| compound | space group | system | method | remark | cell volume per atom [Å3/atom] | experiment |
|---|---|---|---|---|---|---|
| Au3PSe4 | I-42m, #121 | - | PBEsol | - | 24 | - |
| Ba2AuSb | Fm-3m | - | LDA | - | 32 | - |
| half-Heusler LiZnAs | F-43m | - | PET-MAD-S 1.6 (machine-learned potential) | - | 17 | - |
| Ag2InGaTe4 | I-42m | - | r2SCAN | - | 32 | - |
| Ag2VPO6 | C2/m | +1% biaxial strain in the (010) plane | PBEsol | - | 12 | unstrained Ag2VPO6 (C2/m): volume = 12.33 Å³/atom (diffraction) |
| BaInAu2Zn2 | C2/m, #12 | - | MACE-MPA-0 (machine-learned potential) | - | 24 | - |
| AgLa2C3O9F | P-6m2 | - | SevenNet-l3i5 (machine-learned potential) | - | 13 | - |
| NaSnGaF6 | P312 | - | PET-MAD-S 1.6 (machine-learned potential) | - | 14 | - |
| Ga4AsP3 | I-42m, #121 | - | B3PW91 | - | 21 | - |
| Mn2CoAl | F-43m, #216 | +1.5% biaxial strain in the (110) plane | HSE06 | doubtful: the run may have ended in a false, metastable or unconverged electronic or spin state | 13 | - |
| MgHg2ZnSeTe3 | Cm, #8 | - | HISS | - | 31 | - |
| NaAlSe2 | C2/c, #15 | - | LDA | doubtful: it relaxed to a cell whose proportions differ from the given one's by over 8% | 23 | - |